Simulation summary

At the r2SCAN level, a neutral indium interstitial in Mg9In2Sn (space group No. 123) (24-atom cell) shows a maximum displacement of a host atom from its unrelaxed position of 1.007 angstrom.

At the r2SCAN+rVV10+SOC level, the (001) surface of YAgSe2 (space group P212121) (13.6 Å film) shows a conduction band minimum below the vacuum level of 4.48 eV.

According to HSE06, Li2Bi2ZrO4Se2 (space group No. 139) has a theoretical energy band gap of 2.40 eV.

At the HISS level, the (010) surface of Ta6W5Mo (space group Immm) (20.4 Å film) (remark: doubtful: it includes the strain energy of another functional's geometry) shows a specific surface energy of 3.38 J m⁻².

According to PBEsol+DMFT, an oxygen-for-nitrogen substitution (site 3 of 3) in TaNbCN (space group No. 156) (1 in 12) has a max. long-lived d moment (PM state) of 0.102 μ_B and a largest instantaneous d-shell moment m_inst of 1.631 μ_B.

At the OFR2 level, C15 NbCr2 (space group Fd-3m) shows an average DOS within approximately ±0.4 eV of the Fermi level of 1.082 states/eV per atom.

At the PBEsol level, a (10-10) film of MgCd2S3 (about 10 Å thick ({211} on the underlying cubic axes), with Hg for the outermost Cd) shows a ⟨dNN⟩ of 2.498 angstrom, a geometric thickness (center to center of the outermost atoms) of 8.478 angstrom and a nearest-neighbour separation between a substitutional atom and the host film of 2.458 angstrom.

At the r2SCAN level, a nitrogen-for-oxygen substitution (3-fold site) in SrCu2O3 (space group No. 65) (1 in 18) shows an average DOS within approximately ±0.4 eV of the Fermi level of 0.323 states/eV per atom.

According to PBEsol, Ba3InGaSn2 (space group Imm2) has a volume of 35.3 Å^3/atom.

According to LDA, N substituting for O (2-fold site) in SbTaO4 (space group Pnna) (6.25% N) (remark: doubtful) has a theoretical largest eigenvalue gap in the neighborhood of the Fermi level of 1.902 eV. Measurements on undoped SbTaO4 (Pna21) find a band gap of 3.7 eV (powder, diffuse reflectance).

According to EV93, the (100) BaScSn surface (space group No. 129) (9.9 Å film) has a work function φ of 2.67 eV.

At the MS-PBEl level, the (100) cobalt ditelluride surface (space group No. 12) (9.6 Å film) shows an average DOS within approximately ±0.2 eV of the Fermi level of 0.609 states/eV per atom.

At the LDA level, the (001) surface of Na3Ca2BiO6 (space group Fddd) (10.0 Å film) shows a conduction band minimum below the vacuum level of 2.54 eV.

At the rev-vdW-DF2 level, a tungsten-for-gold substitution in fluorite-type AuIn2 (1 in 8) (remark: doubtful: it includes the strain energy of another functional's geometry) shows an energy of substitution of 3.44 eV.

At the r2SCAN level, a neutral indium-site vacancy in HfZr6In (space group No. 123) (32-atom cell, from the pure elements) shows a formation energy E_f of 3.68 eV.

At the r2SCAN level, HoBi2O4Cl (space group No. 123) shows a theoretical largest eigenvalue gap in the neighborhood of the Fermi level of 1.597 eV and a theoretical energy of the lowest unoccupied state relative to the highest occupied state of 1.597 eV.